At the DFT-r2SCAN level, NaLi3Zr2N4 [No. 164] shows a density of 4.13 g/cm^3, an energy above the lowest-energy combination of other phases of 75 meV/atom and a cohesive energy (E_coh) of 4.79 eV/atom.

According to DFT-HSE06, Cs2Hf(BO3)2 [No. 166] has a calculated Eg (direct) of 5.71 eV.

At the DFT-r2SCAN level, PbSO3 [No. 160] shows a cell volume per atom of 16.1 A^3/atom. Measurements on PbSO3 (P21/m) find a volume of 14.77 Å³/atom (diffraction).

At the DFT-r2SCAN level, Cs4KLiGa2F12 [No. 166] shows a magnetic moment per atom of 0.00 μB per atom.

According to linear response in PBEsol, Sc2IrAu [No. 225] has an electron-phonon coupling constant λ of 0.41.

At the DFT-r2SCAN level, CdZnGe2As4 [No. 82] shows a magnetic moment per atom of 0.00 μB per atom.

According to DFT-r2SCAN, MoMnRuRh [P4mm] has a cell volume per atom of 14.2 A^3/atom.

According to DFT-r2SCAN, LiMgIn2 [No. 123] has a density of 5.06 g/cm^3 and an energy above the lowest-energy combination of other phases of 17 meV/atom.

According to DFT-r2SCAN, LiMgPdSi [No. 216] has an E_f of -0.52 eV/atom.

According to DFT-r2SCAN, SrCa2C3S [No. 4] has a cell volume per atom of 18.2 A^3/atom.

According to DFT-PBEsol, ThCr2Si2-type LaIr2Si2 has a logarithmic average phonon frequency ω_log of 19.8 meV, a λL (clean limit) of 57 nm, a ξ_clean of 4078 nm and a twice the first moment of the Eliashberg function α²F(ω) of 256 meV².

According to DFT-r2SCAN, LaInO2 [No. 166] has an E_f of -2.31 eV/atom.